Simulation summary

## UHf3C4 (space group Pmmm)
r2SCAN results
incompressibility: 219 GPa

## LaY(BO3)2 (space group R-3)
PBEsol ΔSCF, scaled to measurement results
estimated energy of the first Ce³⁺ 4f–5d absorption band: 3.78 eV